{"formula": "Ag6AlBi", "sg": "Pmm2", "case": "Zn substitutional on Al (Zn_Al), on 1 of 4 sublattice sites", "xc": "MACE-MPA-0 (machine-learned potential)", "energy of substitution [eV]": 0.09}
{"formula": "RhCuAl2", "sg": "P4/mmm", "case": "(110) surface, 8.4 Å film", "xc": "rVV10", "vacuum work function [eV]": 4.82}
{"formula": "Zn2SnGeO6", "sg": "R3", "xc": "LDA", "formation enthalpy [eV atom⁻¹]": -1.90}
{"formula": "orthorhombic Cu2GeSe3", "sg": "Imm2", "case": "(010) surface, 11.9 Å film", "xc": "LDA", "vacuum work function [eV]": 4.70}
{"formula": "GaAlSbP", "sg": "Cm", "xc": "PBE+D3(BJ)", "conduction-band effective mass [m₀]": 0.10}
{"formula": "tetragonal WSi2", "sg": "I4/mmm", "xc": "LDA", "near-Fermi-level density of states (DOS, window half-width ≈ 0.4 eV) [states/eV per atom]": 0.138}
{"formula": "Ge2SSe", "sg": "P21/m", "case": "free-standing 2D crystal, 3 monolayers", "xc": "GLLB-SC", "conduction-band effective mass [m₀]": 0.34}
{"formula": "monoclinic HfO2", "sg": "P21/c", "case": "W substituting for Hf, 1 in 8", "xc": "PBE", "total spin moment per cell [Bohr magnetons]": 2}
{"formula": "xenotime YPO4", "case": "neutral Y vacancy (V_Y), supercell size: 36 atoms", "xc": "LDA", "computed widest band gap in the vicinity of the Fermi level [eV]": 5.381, "computed highest occupied to lowest unoccupied eigenvalue gap [eV]": 0.000, "experiment": "undoped YPO4 (I41/amd): optical gap 8.55 eV (powder, 7 K, exciton peak in VUV luminescence excitation spectrum)"}
{"formula": "Cs2NaBr3", "sg": "P-3m1", "case": "(11-20) facet, film thickness 7.1 Å", "xc": "PBE", "remark": "doubtful: it includes the strain energy of another functional's geometry", "specific surface energy [J/m2]": 0.13}
{"formula": "Mg2AsCl", "sg": "R3m", "case": "(11-20) facet, film thickness 10.9 Å", "xc": "PBE", "E_vac − E_VBM [eV]": 4.51}
{"formula": "SiO2", "sg": "Pna21", "case": "(010) facet, film thickness 10.7 Å", "xc": "rigid-ion Morse (force field)", "remark": "doubtful", "specific surface energy [J/m2]": 2.02, "experiment": "SiO2 (amorphous): mean surface energy 0.259 J/m² (296 K, heat of solution)"}
{"formula": "YAuPb", "case": "film, in (110) orientation,, ~10 Å thick", "xc": "PBEsol", "near-Fermi-level density of states (DOS, window half-width ≈ 0.2 eV) [states/eV per atom]": 0.487}
{"formula": "AuCuSb2", "sg": "P-3m1", "case": "(10-10) facet, film thickness 7.4 Å", "xc": "PBEsol", "⟨dNN⟩ [angstrom]": 2.620, "film thickness (nucleus to nucleus) [angstrom]": 5.869, "minimum nearest-neighbour distance [angstrom]": 2.578}
{"formula": "BeSiCTe", "sg": "R3m", "case": "sheet, 1 layer", "xc": "LDA", "remark": "doubtful", "E_vac − E_VBM [eV]": 4.95}
{"formula": "D022 NbAl3", "sg": "I4/mmm", "xc": "r2SCAN", "cell volume per atom [Å³/atom]": 15.8}
{"formula": "W2Si3Ge", "sg": "Amm2", "case": "neutral Ge vacancy, 36-atom cell", "xc": "r2SCAN", "near-Fermi-level density of states (DOS, window half-width ≈ 0.4 eV) [states/eV per atom]": 0.290}
{"formula": "Ag12Sn3Sb", "sg": "Pmm2", "case": "neutral Ag vacancy (V_Ag) (site 5 of 8), supercell size: 32 atoms", "xc": "r2SCAN", "near-Fermi-level density of states (DOS, window half-width ≈ 0.4 eV) [states/eV per atom]": 0.275}
{"formula": "WMoSi4", "sg": "Fddd", "case": "vanadium substitutional on Mo, on 1 of 4 sublattice sites", "xc": "PBEsol", "near-Fermi-level density of states (DOS, window half-width ≈ 0.4 eV) [states/eV per atom]": 0.184}
{"formula": "TiAlGa2O6", "sg": "R3", "xc": "PBEsol", "cell volume per atom [Å³/atom]": 9.7}
{"formula": "alpha-SnSe", "case": "free-standing 2D crystal, 2 monolayers", "xc": "HSE06", "computed lowest direct bandgap [eV]": 1.481, "experiment": "bulk SnSe (orthorhombic, Pnma): smallest direct gap 1.2 eV (300 K)"}
{"formula": "Ge9Si", "sg": "I-4m2", "case": "P substitutional on Ge (P_Ge) (site 2 of 5), on 1 of 27 sublattice sites", "xc": "PET-OMat-S (machine-learned potential)", "energy of substitution [eV]": 0.20}
{"formula": "NbTi3Si3Ge", "sg": "Pm", "xc": "PBE", "near-Fermi-level density of states (DOS, window half-width ≈ 0.4 eV) [states/eV per atom]": 0.573}
{"formula": "BiSbSe3", "sg": "Pnma", "case": "(100) surface, 11.6 Å film", "xc": "PBE", "specific surface energy [J/m2]": 0.04}
{"formula": "Mg2ZnO3", "sg": "C2/m", "case": "(001) surface, 11.3 Å film", "xc": "PBEsol", "specific surface energy [J/m2]": 1.44}
{"formula": "TiSi", "sg": "Cmmm", "case": "(010) facet, film thickness 6.2 Å", "xc": "r²SCAN+rVV10", "near-Fermi-level density of states (DOS, window half-width ≈ 0.2 eV) [states/eV per atom]": 0.669}
{"formula": "TiVTe4", "case": "Bi substitutional on Te (Bi_Te) (next to 1 Ti and 2 V) in a sheet, on 1 of 24 sublattice sites", "xc": "r2SCAN", "vacuum work function [eV]": 4.86}
{"formula": "MnFe3Ni4", "sg": "I4/mmm", "case": "Cr substitutional on Fe (Cr_Fe) (next to 4 Fe and 8 Ni), dopant: Cr, 16.7%", "xc": "PBEsol", "remark": "doubtful", "near-Fermi-level density of states (DOS, window half-width ≈ 0.4 eV) [states/eV per atom]": 1.003, "spin polarization near the Fermi level [%]": -14.66, "total spin moment per cell [Bohr magnetons]": 18.95, "maximum atom-resolved spin moment [Bohr magnetons]": 2.666}
{"formula": "Fe", "sg": "Fm-3m", "case": "(001) facet, film thickness 13.6 Å", "xc": "PBE", "remark": "doubtful", "near-Fermi-level density of states (DOS, window half-width ≈ 0.2 eV) [states/eV per atom]": 1.125, "spin polarization near the Fermi level [%]": -13.62, "maximum atom-resolved spin moment [Bohr magnetons]": 2.585}
{"formula": "NiPd", "sg": "R-3m", "case": "(11-20) facet, film thickness 6.7 Å", "xc": "PBE", "magnetization M [μB per atom]": 0.52}
{"formula": "TaMoS2Se2", "sg": "P-6m2", "case": "-3% biaxial strain in the (0001) plane, indexed on the ordered cell", "xc": "PBE+D3(BJ)", "remark": "doubtful", "near-Fermi-level density of states (DOS, window half-width ≈ 0.4 eV) [states/eV per atom]": 0.436}
{"formula": "Mg3ZnSiGeO8", "sg": "P3m1", "xc": "MACE-MPA-0+D3(BJ) (machine-learned potential)", "polycrystalline shear wave velocity [km/s]": 3.304, "Debye temperature ΘD from the average sound velocity [K]": 497.8}